DFT results

With PBEsol+D3, we obtain for B3 MgSe(110) (thickness t = 6.3 Å) a CBM depth below vacuum of 3.42 eV.

Calculations on a neutral Ti antisite on the Hf site (TiHf) in ordered Hf0.5Zr0.25Ti0.25O2 (I-42m) (24-atom cell, chemical potentials of the pure elements) with SevenNet-0 (machine-learned potential) yield an E_f of 1.57 eV.

Calculations on NbAl12 (Im-3) with TPSS yield a density of states N(E) averaged over approximately E_F ± 0.4 eV of 0.462 states/eV per atom.

Calculations on CaCu5 (P6/mmm) with GGA-PBEsol yield a density of states N(E) averaged over approximately E_F ± 0.4 eV of 0.406 states/eV per atom.

With GGA-PBE, we obtain for ScNbSi4 (Amm2) an E_f of -0.50 eV/atom.

Calculations on alpha-Fe(111) (thickness t = 5.7 Å) with GGA-PBEsol yield a magnetic moment per atom of 2.69 μB per atom.

With MS2, we obtain for ordered Sc0.5Al0.5N(10-10) (R-3m) (thickness t = 5.3 Å) (remark: doubtful: it includes the strain energy of another functional's geometry) a surface formation energy of 2.76 J/m^2.

Calculations on In2AlPAs2(010) (Cm) (thickness t = 4.2 Å) with DFT-LDA yield an ionization potential of 5.53 eV.

With GLLB-SC, we obtain for ZnGeBr6 (R3) a directionally averaged hole effective mass (harmonic mean) of 1.177 m0.

Calculations on an I-on-Se substitution (ISe) in MgZn2S2Se (P3m1) (+1.5% biaxial strain in the (0001) plane (indexed on the ordered cell), 1 in 4) with revTPSS (remark: doubtful: it includes the strain energy of another functional's geometry) yield a substitution energy E_sub of 1.97 eV.

Measurements on IrTe2 (C2/m) find a = 19.945, b = 3.996, c = 5.313 Å (powder XRD, on the paper's own axes). Measurements on IrTe2 (P-3m1) find a density of 10.3 g/cm³ (X-ray density). Calculations on IrTe2 (C2/m) with GGA-PBEsol yield an a-axis length of 20.05 angstrom, a length of lattice vector b of 4.036 angstrom, a unit-cell edge length c of 5.291 angstrom, a theoretical density of 10.41 g cm⁻³, a mean nearest-neighbour distance of 2.636 angstrom and a cell angle beta (conventional cell) of 90.73 °.

Calculations on FePt2Ni(110) (Pmmm) (thickness t = 6.5 Å) with GGA-PBEsol yield a density of states N(E) averaged over approximately E_F ± 0.2 eV of 1.083 states/eV per atom, a near-E_F spin polarization of -53.70 % and a maximum atom-resolved spin moment of 3.090 Bohr magnetons.

Calculations on a (11-20) film of ScYN2 (about 8 Å thick, with bismuth in place of the outermost scandium) with GGA-PBEsol yield an ionization potential of 3.17 eV.

Calculations on the (11-20) surface of IrPtAl3 (P3m1) (8.4 Å film) with GGA-PBE yield a density of states N(E) averaged over approximately E_F ± 0.2 eV of 0.478 states/eV per atom.

With GGA-PBEsol, we obtain for RuIr2NiAl4(10-10) (R-3m) (thickness t = 4.8 Å) a density of states N(E) averaged over approximately E_F ± 0.2 eV of 0.735 states/eV per atom.

Measurements on LaAl2Ge2 (P-3m1) find a volume of 22.43 Å³/atom (diffraction). With vdW-DF-C09, we obtain for LaAl2Ge2 (P-3m1) a volume per atom of 22.4 Å³ per atom.

Calculations on the (100) surface of LaSi2TaO8 (I-4m2) (6.9 Å film) with PBE0@PBE yield a CBM depth below vacuum of 3.00 eV.

With GGA-PBEsol, we obtain for a neutral C-site vacancy (VC) in Zr4CN (Cmmm) (supercell of 24 atoms) a density of states N(E) averaged over approximately E_F ± 0.4 eV of 0.676 states/eV per atom.

With GGA-PBE, we obtain for antifluorite Li2Se(110) (Fm-3m) (thickness t = 4.3 Å) a CBM depth below vacuum of 2.03 eV.

Calculations on ordered K3AuSi2.5Ge1.5 (Pm) with PET-MAD-S 1.6 (machine-learned potential) yield an E_f of -0.23 eV/atom.

With r2SCAN+D3(BJ), we obtain for an As-on-Te substitution (AsTe) (site 2 of 6) in InSb3Te6 (R3m) (1 out of 24) an a-axis length of 4.248 angstrom, a unit-cell edge length c of 61.12 angstrom, an average distance from the impurity site to the 3 nearest atoms of 2.745 angstrom and a ΔV/V (per-atom volumes) of -1.501 %.

When GaSe (phase not stated) is measured, the ionisation energy is 5.4 eV. Calculations on a sheet of 2H beta-GaSe (1 monolayer) with HSE yield an ionization potential of 6.34 eV.

Calculations on Hf3CN2(10-10) (P-3m1) (thickness t = 5.6 Å) with GGA-PBE yield a density of states N(E) averaged over approximately E_F ± 0.2 eV of 0.503 states/eV per atom.

With WC, we obtain for a neutral vanadium antisite on the Nb site in VTaNbC3 (P3m1) (24-atom cell, chemical potentials of the pure elements) (remark: doubtful: it includes the strain energy of another functional's geometry) an E_f of 0.46 eV.

Calculations on a neutral Li interstitial in Li4AgF5 (C2/m) (30-atom cell, from the pure elements) with r²SCAN (remark: doubtful: it includes the strain energy of another functional's geometry) yield an E_f of 0.51 eV.

Calculations on an Al-on-Cd substitution (AlCd) in SnCdSe2 (P4/mmm) (1 out of 8) with GGA-PBEsol yield a substitution energy E_sub of -0.04 eV.

With PET-MAD-S 1.6 (machine-learned potential), we obtain for SnGeS3Se (P1) a volume per atom of 27.2 Å³ per atom.

With optB86b-vdW, we obtain for PbCdTe2 (R-3m) (remark: doubtful) a density of states N(E) averaged over approximately E_F ± 0.4 eV of 0.144 states/eV per atom.

Measurements on Cu2O (Pn-3m) find a shear modulus of 10.35 GPa (cuprite), a Young's modulus of 30.12 GPa (cuprite), a C11 of 121 GPa, a C12 of 100.3 GPa (pulse-echo), a C44 of 10.9 GPa (4 K, ultrasonic pulse echo) and a Poisson's ratio of 0.454 (single crystal, ultrasonic). Calculations on cuprite Cu2O with PBE+U yield a Hill shear modulus of 2.81 GPa, a VRH Young's modulus of 8.34 GPa, a stiffness matrix element C11 of 103.4 GPa, a stiffness matrix element C12 of 98.00 GPa, a stiffness matrix element C44 of 2.89 GPa and a Poisson's ratio ν_H in the Hill approximation of 0.486.

Calculations on the (010) surface of Mo2GeSi3 (Amm2) (6.8 Å film) with r²SCAN yield a density of states N(E) averaged over approximately E_F ± 0.2 eV of 0.573 states/eV per atom.

Calculations on a neutral Mg antisite on the Ta site (MgTa) (site 1 of 2) in MgHfTa2O8 (C2) (supercell of 24 atoms) with PW91 yield a total spin magnetic moment of the cell of 3 Bohr magnetons and a maximum atom-resolved spin moment of 0.569 Bohr magnetons.

With DFT-LDA, we obtain for a neutral In-site vacancy (VIn) (next to 1 As and 3 P) in CuPt-ordered InP0.5As0.5 (supercell of 28 atoms) a computed gap between the highest occupied and lowest unoccupied levels of 0.000 eV.